{"formula": "rhombohedral FeCsF6", "sg": "R-3", "xc": "r2SCAN+U", "bulk modulus [GPa]": 16}
{"formula": "orthorhombic ZnMgNBr", "sg": "Pna21", "xc": "DFT-r2SCAN", "bulk modulus [GPa]": 44}
{"formula": "LiCuS", "sg": "F-43m", "xc": "r2SCAN+D4", "bulk modulus [GPa]": 75}
{"formula": "rhombohedral In3Au2Cs", "sg": "R-3m", "xc": "DFT-r2SCAN", "bulk modulus [GPa]": 31}
{"formula": "orthorhombic Cu2Ge", "sg": "Pnma", "xc": "DFT-r2SCAN", "bulk modulus [GPa]": 107}
{"formula": "monoclinic Bi2NbHf", "sg": "P21/m", "xc": "r2SCAN+D4", "bulk modulus [GPa]": 44}
{"formula": "Na2InIrS4", "sg": "P2/c", "xc": "DFT-r2SCAN", "bulk modulus [GPa]": 62}
{"formula": "trigonal Zn2Cu2Ca3Sb4", "sg": "P-3m1", "xc": "DFT-r2SCAN", "bulk modulus [GPa]": 55}
{"formula": "cubic AlCrVGe", "sg": "F-43m", "xc": "DFT-r2SCAN", "bulk modulus [GPa]": 107}
{"formula": "orthorhombic Cu2PbO3", "sg": "Pmmn", "xc": "r2SCAN+U+rVV10", "bulk modulus [GPa]": 52}
{"formula": "CrVO4-type iron vanadate", "xc": "r2SCAN+U", "bulk modulus [GPa]": 101, "expt.": "FeVO4 (P2/c): bulk modulus = 174 GPa (high-pressure powder XRD)"}
{"formula": "cubic RhScLiH6", "sg": "F-43m", "xc": "DFT-r2SCAN", "bulk modulus [GPa]": 73}
{"formula": "orthorhombic In2Ag3TlS6", "sg": "C222", "xc": "r2SCAN+rVV10", "bulk modulus [GPa]": 61}
{"formula": "hexagonal NbNaO2", "sg": "P63/mmc", "xc": "r2SCAN+rVV10", "bulk modulus [GPa]": 167}
{"formula": "rhombohedral Ti4B4CN", "sg": "R-3m", "xc": "DFT-r2SCAN", "bulk modulus [GPa]": 262}
{"formula": "tetragonal Al2Ga2Y", "sg": "I4/mmm", "xc": "DFT-r2SCAN", "bulk modulus [GPa]": 84}
{"formula": "AgZnSe2", "sg": "P-4m2", "xc": "DFT-r2SCAN", "bulk modulus [GPa]": 60}
{"formula": "monoclinic PtBaH3", "sg": "C2/c", "xc": "r2SCAN+rVV10", "bulk modulus [GPa]": 45}
{"formula": "monoclinic Nb2CeCaO8", "sg": "C2", "xc": "DFT-r2SCAN", "bulk modulus [GPa]": 133}
{"formula": "orthorhombic Pb3TmPr4Ge", "sg": "Cmc21", "xc": "DFT-r2SCAN", "bulk modulus [GPa]": 56}
{"formula": "triclinic W2LiO4Br5", "sg": "P-1", "xc": "r2SCAN+rVV10", "bulk modulus [GPa]": 20}
{"formula": "orthorhombic TaAuAgCsTe4", "sg": "Ama2", "xc": "DFT-r2SCAN", "bulk modulus [GPa]": 16}
{"formula": "PbNb2O6", "sg": "Pbcn", "xc": "DFT-r2SCAN", "bulk modulus [GPa]": 106}
{"formula": "hexagonal Ca4Mn3O15B3C", "sg": "P63", "xc": "r2SCAN+U", "bulk modulus [GPa]": 114}
{"formula": "tetragonal Pd2I3Br", "sg": "P-4", "xc": "DFT-r2SCAN", "bulk modulus [GPa]": 15}
{"formula": "rhombohedral ScRhB2O6", "sg": "R-3", "xc": "DFT-r2SCAN", "bulk modulus [GPa]": 199}
{"formula": "orthorhombic iridium diphosphide", "sg": "Fdd2", "xc": "DFT-r2SCAN", "bulk modulus [GPa]": 206}
{"formula": "trigonal Mo2CF2", "sg": "P-3m1", "xc": "r2SCAN+D4", "bulk modulus [GPa]": 97}
{"formula": "orthorhombic cadmium orthosilicate", "sg": "Fddd", "xc": "DFT-r2SCAN", "bulk modulus [GPa]": 130, "expt.": "bulk modulus = 119.5 GPa (thenardite structure, high-pressure structure refinement)"}
{"formula": "Ag4CdSn", "sg": "Amm2", "xc": "DFT-PBEsol", "bulk modulus [GPa]": 96}
{"formula": "monoclinic InCs6Sb3", "sg": "P21/m", "xc": "r2SCAN+rVV10", "bulk modulus [GPa]": 15}
{"formula": "ZnTe", "sg": "F-43m", "xc": "r2SCAN+rVV10", "bulk modulus [GPa]": 52, "expt.": "bulk modulus = 50.9 GPa"}